## Sc3Se4 [R-3m, rhombohedral]
r2SCAN meta-GGA results
calculated band gap: 0.00 eV

## TeS2 [R-3m, rhombohedral]
r2SCAN+D4 results
net moment: 0.00 μB per atom

## TiLi2O3 [Immm, orthorhombic]
r2SCAN+U results
net moment: 0.00 μB per atom

## Rb2Si2O5 [P-43m, cubic], temperature: 300
Boltzmann equation in PET-MAD, on a structure that the potential relaxed and DFT didn't results
share of the lattice thermal conductivity that is tunnelling between modes at 300 K by the Boltzmann equation in a learned potential: 13.35 %
share of the heat-carrying phonons' scattering that is by four-phonon collisions at 300 K by the Boltzmann equation in a learned potential: 10.6 %
free path beyond which half of the heat is carried at 300 K by the Boltzmann equation in a learned potential: 11.6 nm
lattice thermal conductivity along a at 300 K by the Boltzmann equation in a learned potential: 1.41 W/(m K)
lattice thermal conductivity along b at 300 K by the Boltzmann equation in a learned potential: 1.41 W/(m K)
lattice thermal conductivity along c at 300 K by the Boltzmann equation in a learned potential: 1.41 W/(m K)

## BaGeTeO6 [P312, trigonal], (11-22) facet
r2SCAN meta-GGA results
surface energy: 0.88 J/m²

## Ga3N2O2F11 [C2/m, monoclinic]
r2SCAN+rVV10 results
shear modulus: 36 GPa
Young's modulus: 91 GPa

## BeTiO3 [R-3c]
r2SCAN+rVV10 results
shear modulus: 131 GPa
Young's modulus: 333 GPa

## W6VO12 [R-3, rhombohedral]
r2SCAN meta-GGA results
energy of formation: -2.05 eV per atom

## Lu2Si2O7 [P41212, tetragonal]
HSE06 hybrid DFT results
volume: 11.8 Å³ per atom
lab value: volume = 11.70 Å³/atom (293 K, diffraction)

## MgCaO2 [R-3m, rhombohedral]
an optimally tuned hybrid (PBE-based) results
calculated excess of the least direct gap over the band gap, by the optimally tuned hybrid: 0.00 eV
tuned share of exact exchange at short range: 30.1 %
spread of the Wannier function that it's tuned on: 1.05 Å²

## MnFe6Co2 [C2/m]
r2SCAN meta-GGA results
volume: 11.7 Å³ per atom

## Sn4Au3Cu3Si6P12 [R3m, rhombohedral]
HSE06 hybrid DFT results
calculated least direct gap: 0.42 eV
density: 5.62 g/cm³
energy above competing phases: 42 meV/atom

## SrCaBr2F2 [P4mm]
r2SCAN+rVV10 results
energy of formation: -3.37 eV per atom

## CdTlRbSe3 [C2/c, monoclinic]
r2SCAN+rVV10 results
net moment: 0.00 μB per atom

## Y3S4 [Pm-3m]
r2SCAN meta-GGA results
volume: 23.6 Å³ per atom

## SrCu4Sn2 [I4/mcm]
r2SCAN meta-GGA results
shear modulus: 36 GPa
Young's modulus: 95 GPa

## GaAl4N5 [P3m1]
r2SCAN meta-GGA results
bulk modulus: 208 GPa

## CuCsO [Cmcm, orthorhombic]
r2SCAN+U results
energy of formation: -1.13 eV per atom

## ScSiS3 [R-3, rhombohedral]
r2SCAN meta-GGA results
bulk modulus: 26 GPa

## HgCaSi [F-43m, cubic]
r2SCAN+rVV10 results
net moment: 0.00 μB per atom

## AlB2 [P6/mmm, hexagonal]
r2SCAN, from the Fermi surface results
mean plasma frequency: 9.17 eV

## Al3BS2 [P63/mmc, hexagonal]
HSE06 hybrid DFT results
energy of formation: -0.69 eV per atom

## CdI [R3m, rhombohedral]
r2SCAN+rVV10 results
shear modulus: 8 GPa
Young's modulus: 20 GPa

## W2BiNaO8 [P-1, triclinic]
r2SCAN meta-GGA results
bulk modulus: 56 GPa

## TaTiNdO6 [P312, trigonal]
r2SCANh results
remark: 4f levels left out
calculated band gap: 4.91 eV

## Li2CuTaS4 [P-42m], temperature: 300
Boltzmann equation in r2SCAN results
mean lattice thermal conductivity at 300 K by the Boltzmann equation in r2SCAN: 4.27 W/(m K)
lattice thermal conductivity in r2SCAN at 300 K in the worst direction: 2.50 W/(m K)
ratio of the lattice thermal conductivity in r2SCAN at 300 K in the best direction to that in the worst: 3.1
mean width of the phonons, as a share of their frequency, in r2SCAN at 300 K: 5.2 %
share of the lattice thermal conductivity that is tunnelling between modes at 300 K by the Boltzmann equation in r2SCAN: 3.32 %

## Ni3Fe7 [C2/m, monoclinic]
r2SCAN meta-GGA results
volume: 11.5 Å³ per atom

## alpha-V2O5 [Pmmn]
DD-r2SCANH results
excess of the least direct gap over the band gap by DD-r2SCANH: 0.35 eV

## Ge2Nb2N5 [P-3m1, trigonal]
r2SCAN meta-GGA results
net moment: 0.00 μB per atom

## pyrochlore Hf2Y2O7
r2SCAN meta-GGA results
density: 7.51 g/cm³
energy above competing phases: 34 meV/atom
cohesive energy: 7.55 eV/atom

## YNbN2 [P63/mmc]
r2SCAN meta-GGA results
energy of formation: -1.65 eV per atom

## V3HfO9 [Cmc21, orthorhombic]
r2SCAN+U results
remark: the magnetic order is undecided
net moment: 0.00 μB per atom